Computed values

SevenNet-0 (machine-learned potential) gives BiCoInNi2 [P3m1] (remark: doubtful: it relaxed to a cell whose proportions differ from the given one's by over 8%) a mean atomic volume of 18 A^3/atom.

LDA predicts that α-tungsten has a bulk modulus of 336 GPa. Experiment gives W (Im-3m) a bulk modulus of 300 GPa (bcc, single crystal, 298 K, derived from measured single-crystal elastic constants).

LDA predicts that face-centered cubic palladium ((001)-plane biaxial strain: +2%, cell clamped out of plane) has a theoretical E_gap of 0.0 eV. Measurements on unstrained Pd (Fm-3m) find a band gap of 0 eV (a metal, no gap).

LDA gives BaPb3 [R-3m] (+2% uniaxial deformation along [0001]) a mean atomic volume of 32 A^3/atom.

PET-OMAD-S (machine-learned potential) predicts that WMoO6 [Fm-3m] (-2.4% biaxial strain in the (001) plane) has a strain energy of 33.17 meV per atom and a mean in-plane stress (negative in compression) of -17.20 GPa.

PBEsol predicts that PtSbSr [P-6m2] ((0001)-plane biaxial strain: +1.5%, cell clamped out of plane) has a near-Fermi-level density of states (DOS, window half-width ≈ 0.2 eV) of 0.484 states/eV per atom, an average Fermi velocity of 6.103 10⁵ m/s, a strain energy of 8.433 meV per atom and a mean in-plane stress (negative in compression) of 3.321 GPa.

LDA predicts that Ag3SBr [R32] has an E_f of -0.2 eV per atom.

r2SCAN predicts that As3BGa2 [P3m1] (+1% (0001) biaxial strain) has a wavenumber of the lowest-lying optical phonon at the Brillouin zone centre (negative if imaginary) of 60.43 cm^-1.

PBE gives AlBiO3 [Pmm2] a longest O–neighbour distance in the first coordination sphere of 2.215 Å.

r2SCAN gives ordered In0.4Al0.6As [C2] (remark: doubtful: it includes the strain energy of another functional's geometry) an E_f of -0.5 eV per atom.

PBE+D3(BJ) gives Pt2S2SeTe [P3m1] a mean atomic volume of 20 A^3/atom.

PBE predicts that TaSi4C5 [Imm2] has a near-Fermi-level density of states (DOS, window half-width ≈ 0.2 eV) of 0.194 states/eV per atom.

PET-MAD-S 1.6 (machine-learned potential) predicts that Br2CsISn [Amm2] (-1% uniaxial deformation along [001]) has a mean atomic volume of 42 A^3/atom.

non-SCC DFTB (tight binding) predicts that 33R-SiC [R3m] has a mean atomic volume of 11 A^3/atom. Experimentally, SiC (P3m1) has a volume of 10.34 Å³/atom (diffraction).

r2SCAN+rVV10 gives SeTeW [P-3m1] a theoretical smallest valence-to-conduction band gap at the same k-point of 1.468 eV.

r2SCAN predicts that RuNiGe2 [Pmn21] (-3% biaxial strain in the (010) plane) has a unit-cell parameter a of 3.070 Å, a b of 5.770 Å, a unit-cell parameter c of 6.181 Å, a volumetric mass density of 9.251 g/cm^3, a ⟨dNN⟩ of 2.386 Å and a min. Ni–1NN distance of 2.390 Å.